DFT results

Calculations on BaTeF₆ (Fdd2, #43) (+1% uniaxial strain along [010]) with r2SCAN yield a lattice constant a of 15.05 Å, a b-axis lattice constant of 15.35 Å, a lattice constant c of 8.876 Å, a mass density of 4.907 g/cm3, a mean nearest-neighbour distance of 2.122 Å and a minimum first-shell coordination distance d_min of Ba of 2.600 Å. In experiments on BaTeF6 (Fdd2), a = 15.059, b = 15.206, c = 9.005 Å (diffraction, on the paper's own axes).

Calculations on BaCaNI (Pmm2) (at 2 GPa) with PBEsol yield a lattice constant a of 3.864 Å, a b-axis lattice constant of 4.083 Å, a lattice constant c of 7.758 Å, a mass density of 4.319 g/cm3, a mean nearest-neighbour distance of 2.533 Å and a minimum first-shell coordination distance d_min of N of 2.276 Å.

With PBEsol, we obtain for a sheet of Bi3SbSeSTe4 a lattice constant a of 4.210 Å, a b-axis lattice constant of 7.310 Å, a mean nearest-neighbour distance of 2.937 Å and a distance between the outermost atomic planes of 7.458 Å.

With PBEsol, we obtain for GeSiO4 (Cmmm) (-2% uniaxial strain along [100]) a lattice constant a of 5.941 Å, a b-axis lattice constant of 6.118 Å, a lattice constant c of 2.806 Å, a mass density of 5.364 g/cm3, a mean nearest-neighbour distance of 1.792 Å and a minimum first-shell coordination distance d_min of Si of 1.761 Å.

With r2SCAN, we obtain for Nb₆CN₂ (P3̄m1, #164) (-1% biaxial strain in the (0001) plane) a lattice constant a of 3.099 Å, a lattice constant c of 14.78 Å, a mass density of 8.075 g/cm3, a mean nearest-neighbour distance of 2.173 Å, a minimum first-shell coordination distance d_min of N of 2.166 Å and a maximum first-shell bond length around nitrogen of 2.171 Å.

With PBE+D3(BJ), we obtain for ZrCl₃ (zirconium(III) chloride) (P6₃/mcm, #193) (-1% biaxial strain in the (11-20) plane) a lattice constant a of 6.292 Å, a lattice constant c of 5.947 Å, a mass density of 3.195 g/cm3, a mean nearest-neighbour distance of 2.540 Å, a minimum first-shell coordination distance d_min of Cl of 2.540 Å and a maximum first-shell bond length around chlorine of 2.542 Å. Experimentally, unstrained ZrCl3 (phase not stated) has a density of 3 g/cm³ (291 K). Experimentally, unstrained ZrCl3 (β-TiCl3 type, P63/mcm) has a = 6.38 Å (X-ray diffraction).

With PBEsol, we obtain for CrB-type calcium monosilicide (at 8 GPa) a lattice constant a of 4.289 Å, a b-axis lattice constant of 10.26 Å, a lattice constant c of 3.749 Å, a mass density of 2.744 g/cm3, a mean nearest-neighbour distance of 2.654 Å and a minimum first-shell coordination distance d_min of Si of 2.368 Å. When CaSi (Cmcm) is measured, a = 4.59, b = 10.795, c = 3.91 Å (diffraction, on the paper's own axes). When CaSi (orthorhombic, Cmcm) at ambient pressure is measured, the density is 2.39 g/cm³ (298 K).

Calculations on NiCoPt₆Si₈ (Cm, #8) with PBEsol yield a lattice constant a of 11.75 Å, a b-axis lattice constant of 7.070 Å, a lattice constant c of 5.430 Å, a mass density of 11.14 g/cm3, a mean nearest-neighbour distance of 2.353 Å and a conventional unit-cell parameter β of 90.22 degrees.

With PBE+D3(BJ), we obtain for V₂Hf₃S₂Se₈ (P3m1, #156) (+0.8% uniaxial strain along [1-100]) a lattice constant a of 3.587 Å, a lattice constant c of 29.28 Å, a mass density of 6.819 g/cm3, a mean nearest-neighbour distance of 2.563 Å, a minimum first-shell coordination distance d_min of V of 2.401 Å and a maximum first-shell bond length around vanadium of 2.562 Å.

With PBE, we obtain for GeSi₅N₈ (Pm, #6) (-3.6% biaxial strain in the (001) plane) a lattice constant a of 7.438 Å, a b-axis lattice constant of 2.849 Å, a lattice constant c of 7.831 Å, a mass density of 3.697 g/cm3, a mean nearest-neighbour distance of 1.725 Å and a minimum first-shell coordination distance d_min of Ge of 1.793 Å.

Calculations on HfAl₂SrO₆ (P4/mmm, #123) (at 10 GPa) with PBEsol yield a lattice constant a of 3.621 Å, a lattice constant c of 7.248 Å, a mass density of 7.270 g/cm3, a mean nearest-neighbour distance of 1.947 Å, a minimum first-shell coordination distance d_min of Hf of 2.405 Å and a maximum first-shell bond length around hafnium of 2.560 Å.

With PBEsol, we obtain for GaAgSeTe (Cc, #9) a lattice constant a of 8.617 Å, a b-axis lattice constant of 8.617 Å, a lattice constant c of 7.148 Å, a mass density of 5.917 g/cm3, a mean nearest-neighbour distance of 2.527 Å and a conventional unit-cell parameter β of 125.7 degrees.

With PBEsol, we obtain for CoNiGeSi (P21/m) a lattice constant a of 5.241 Å, a b-axis lattice constant of 3.205 Å, a lattice constant c of 5.835 Å, a mass density of 7.398 g/cm3, a mean nearest-neighbour distance of 2.280 Å and a conventional unit-cell parameter β of 90.22 degrees.

Calculations on Ge5Si3 (R3m) with PBEsol yield a lattice constant a of 3.940 Å, a lattice constant c of 38.58 Å, a mass density of 4.298 g/cm3, a mean nearest-neighbour distance of 2.399 Å, a minimum first-shell coordination distance d_min of Si of 2.393 Å and a maximum first-shell bond length around silicon of 2.408 Å.

With PBEsol, we obtain for TlBi (Pm-3m) a lattice constant a of 3.893 Å, a mass density of 11.64 g/cm3, a mean nearest-neighbour distance of 3.371 Å and a smallest separation between any bismuth atom and another atom of 3.371 Å. Experimentally, it has a = 3.98 Å (CsCl type).

Calculations on SiGe (I4̄m2, #119) with PBE yield a lattice constant a of 3.960 Å, a lattice constant c of 16.81 Å, a mass density of 3.805 g/cm3 and a mean nearest-neighbour distance of 2.414 Å.

Calculations on Ni₂PtRuSi₄ (Pm, #6) (+3% uniaxial strain along [100]) with PBE yield a lattice constant a of 5.687 Å, a b-axis lattice constant of 3.134 Å, a lattice constant c of 6.069 Å, a mass density of 8.073 g/cm3, a mean nearest-neighbour distance of 2.362 Å and a minimum first-shell coordination distance d_min of Pt of 2.404 Å.

Calculations on Co2Ni3Si10 (I4/mmm) (-0.75% biaxial strain in the (001) plane) with PBEsol yield a lattice constant a of 3.747 Å, a lattice constant c of 26.94 Å, a mass density of 5.046 g/cm3, a mean nearest-neighbour distance of 2.295 Å, a minimum first-shell coordination distance d_min of Si of 2.285 Å and a maximum first-shell bond length around silicon of 2.731 Å.

Calculations on Cd₃Se₂Te (Cmc2₁, #36) (-2% biaxial strain in the (010) plane) with PBEsol yield a lattice constant a of 4.313 Å, a b-axis lattice constant of 22.40 Å, a lattice constant c of 7.311 Å, a mass density of 5.855 g/cm3, a mean nearest-neighbour distance of 2.645 Å and a minimum first-shell coordination distance d_min of Cd of 2.609 Å.

With PBE, we obtain for NiMnPtPdCo₂Fe₂ (R3m, #160) (at 3 GPa) a lattice constant a of 2.683 Å, a lattice constant c of 49.18 Å, a mass density of 10.47 g/cm3, a mean nearest-neighbour distance of 2.513 Å, a minimum first-shell coordination distance d_min of Pd of 2.658 Å and a maximum first-shell bond length around palladium of 2.700 Å.

Calculations on AlLiCs₂I₆ (P4/mmm, #123) with PBEsol yield a lattice constant a of 5.745 Å, a lattice constant c of 11.59 Å, a mass density of 4.608 g/cm3 and a mean nearest-neighbour distance of 2.994 Å.

With PBE, we obtain for Cd₁₀Co₂Nd (Cmcm, #63) a lattice constant a of 9.755 Å, a b-axis lattice constant of 11.53 Å and a lattice constant c of 9.646 Å.

Calculations on MoSiC2 (P3m1) with r2SCAN yield a lattice constant a of 3.112 Å, a lattice constant c of 5.543 Å, a mass density of 5.290 g/cm3, a mean nearest-neighbour distance of 1.930 Å, a minimum first-shell coordination distance d_min of Mo of 2.022 Å and a maximum first-shell bond length around molybdenum of 2.118 Å.

With PBEsol, we obtain for double perovskite barium yttrium niobate (-4.5% uniaxial strain along [111]) a lattice constant a of 8.365 Å, a mass density of 6.284 g/cm3, a mean nearest-neighbour distance of 2.175 Å, a minimum first-shell coordination distance d_min of O of 1.980 Å, a maximum first-shell bond length around oxygen of 2.203 Å and an average transverse strain of 1.403 %. In experiments on unstrained Ba2YNbO6 (Fm-3m), a = 8.434 Å (295 K, powder XRD). In experiments on unstrained Ba2YNbO6 (Fm-3m), the density is 6.11 g/cm³.

Calculations on wurtzite indium monoarsenide (P6₃mc, #186) (-0.5% biaxial strain in the (0001) plane) with PBEsol yield a lattice constant a of 4.267 Å, a lattice constant c of 7.068 Å, a mass density of 5.655 g/cm3, a mean nearest-neighbour distance of 2.622 Å, a minimum first-shell coordination distance d_min of In of 2.622 Å and a maximum first-shell bond length around indium of 2.636 Å. When unstrained InAs (phase not stated) is measured, the density is 5.67 g/cm³ (single crystal, 4 K). When unstrained InAs (wurtzite, P63mc) is measured, a = 4.274 Å.

Calculations on MoW₃O₁₂ (Amm2, #38) (+1.2% uniaxial strain along [010]) with r2SCAN yield a lattice constant a of 5.280 Å, a b-axis lattice constant of 10.75 Å, a lattice constant c of 7.940 Å, a mass density of 6.188 g/cm3, a mean nearest-neighbour distance of 1.823 Å and a minimum first-shell coordination distance d_min of O of 1.722 Å.

With PBE, we obtain for Ni₂Sr₃O₅ (Immm, #71) a lattice constant a of 3.578 Å, a b-axis lattice constant of 3.825 Å, a lattice constant c of 20.37 Å, a mass density of 5.483 g/cm3, a mean nearest-neighbour distance of 2.115 Å and a minimum first-shell coordination distance d_min of Ni of 1.912 Å.

With PBE+D3(BJ), we obtain for InCuNF (R3m, #160) a lattice constant a of 3.370 Å, a lattice constant c of 15.84 Å, a mass density of 6.758 g/cm3 and a mean nearest-neighbour distance of 2.255 Å.

Calculations on Nb₂C (niobium hemicarbide) (P3̄m1, #164) (+0.75% uniaxial strain along [11-20]) with PBE yield a lattice constant a of 3.124 Å, a lattice constant c of 4.975 Å, a mass density of 7.761 g/cm3, a mean nearest-neighbour distance of 2.183 Å, a minimum first-shell coordination distance d_min of C of 2.183 Å and a maximum first-shell bond length around carbon of 2.200 Å. Experimentally, unstrained Nb2C (Mo2C type, P-3m1) has a = 3.122, c = 4.964 Å and a density of 7.85 g/cm³ (x-ray).

Calculations on HfSnSi₂O₈ (Imm2, #44) (-0.8% biaxial strain in the (001) plane) with r2SCAN yield a lattice constant a of 6.294 Å, a b-axis lattice constant of 6.357 Å, a lattice constant c of 5.959 Å, a mass density of 6.705 g/cm3, a mean nearest-neighbour distance of 1.803 Å and a minimum first-shell coordination distance d_min of Hf of 1.996 Å.

Calculations on NbTi₄N₅ (R3̄m, #166) with PBE yield a lattice constant a of 3.019 Å, a lattice constant c of 37.34 Å, a mass density of 5.990 g/cm3, a mean nearest-neighbour distance of 2.131 Å, a minimum first-shell coordination distance d_min of Ti of 2.114 Å and a maximum first-shell bond length around titanium of 2.131 Å.

With PBE, we obtain for SnGe₁₃ (Cm, #8) a lattice constant a of 17.94 Å, a b-axis lattice constant of 4.129 Å, a lattice constant c of 10.09 Å, a mass density of 5.091 g/cm3, a mean nearest-neighbour distance of 2.506 Å and a conventional unit-cell parameter β of 111.9 degrees.